Calculations on FeCoB2 (Pmn21) with r2SCAN yield a calculated bandgap energy of 0.00 eV. Calculations on NbMo (Pm-3m) with r2SCAN yield a calculated bandgap energy of 0.00 eV. Calculations on USnTe (P4/nmm) with HSE06 yield a calculated bandgap energy of 0.00 eV. With r2SCAN, we obtain for Au2 La5 Pd5 (#12) a calculated bandgap energy of 0.00 eV. With r²SCAN+rVV10, we obtain for Tm2NCl3 (C2/m) (remark: 4f levels left out) a calculated bandgap energy of 2.33 eV. Calculations on Cu2 Sc1 Zn2 (#139) with r2SCAN yield a calculated bandgap energy of 0.00 eV. Calculations on ordered YIn2.5Ga0.5 (#55) with r2SCAN yield a calculated bandgap energy of 0.00 eV. Calculations on C6H15N3O7 (P21) with HSE06 yield a calculated bandgap energy of 5.73 eV. Calculations on La3CuN (P4/mbm) with r²SCAN+rVV10 yield a calculated bandgap energy of 0.00 eV. With r²SCAN+rVV10, we obtain for BaC2O4·2H2O (#14) a calculated bandgap energy of 3.77 eV. As measured, Bi1 Cu1 O1 Te1 (P4/nmm) has a band gap of 0.4 eV (optical measurement). With HSE06, we obtain for Bi1 Cu1 O1 Te1 (#129) a calculated bandgap energy of 0.43 eV. Calculations on Co1 Hf1 Ir1 (#74) with r2SCAN yield a calculated bandgap energy of 0.00 eV.